Computed values

tetragonal WTeO6 [P4/mmm, tetragonal]
functional: PBE
V/N: 14.0 A^3/atom

monoclinic TaNb3As2P2 [Cm, monoclinic], under biaxial strain of -1% in the (001) plane
functional: r²SCAN
V/N: 16.5 A^3/atom

trigonal Pb2SnNb3O9 [P-3m1, trigonal], +1% uniaxial deformation along [11-20]
functional: PBEsol
V/N: 13.1 A^3/atom

tetragonal CdSnSb2 [I-42d, tetragonal]
functional: PBE
V/N: 36.6 A^3/atom

trigonal ScInGaN3 [P3m1, trigonal], under biaxial strain of -0.8% in the (10-10) plane
functional: PBEsol
V/N: 10.9 A^3/atom

tetragonal LaTiO2Se [P4/mmm, tetragonal]
functional: AM05
V/N: 16.0 A^3/atom

monoclinic Cd2SiMoO7 [Cm, monoclinic]
functional: MACE-MPA-0 (machine-learned potential)
V/N: 14.4 A^3/atom

Mg4HfSiO8 [F-43m]
functional: PBEsol
V/N: 10.5 A^3/atom

tetragonal Ru5Cu2Al7 [P4/mmm, tetragonal], under biaxial strain of +1.6% in the (001) plane
functional: r²SCAN
V/N: 13.5 A^3/atom

tetragonal NiO [P4/nmm, tetragonal]
functional: rev-vdW-DF2
V/N: 10.4 A^3/atom
experiment: NiO (Fm-3m): volume = 9.11 Å³/atom (diffraction)

orthorhombic Ti4CN3 [Cmmm, orthorhombic], under biaxial strain of +1% in the (001) plane
functional: r²SCAN
V/N: 9.8 A^3/atom

ilmenite NaBiO3, under 4.5 GPa pressure
functional: PET-MAD-S 1.6 (machine-learned potential)
V/N: 13.4 A^3/atom
experiment: NaBiO3 (R-3) at ambient pressure: volume = 14.30 Å³/atom (diffraction)

tetragonal RhO2 [P42/mnm, tetragonal], +2.25% uniaxial deformation along [110]
functional: PBEsol
V/N: 10.4 A^3/atom

monoclinic Ti3PtSi4 [P21/m, monoclinic], +2.4% uniaxial deformation along [100]
functional: PET-MAD-S 1.6 (machine-learned potential)
V/N: 15.0 A^3/atom

orthorhombic Sc7InN8 [Cmmm, orthorhombic]
functional: PET-OMAD-S (machine-learned potential)
V/N: 11.3 A^3/atom

tetragonal Ti3Hf2C2N3 [I4/mmm, tetragonal], under biaxial strain of +2.4% in the (001) plane
functional: PET-OMat-S (machine-learned potential)
V/N: 11.3 A^3/atom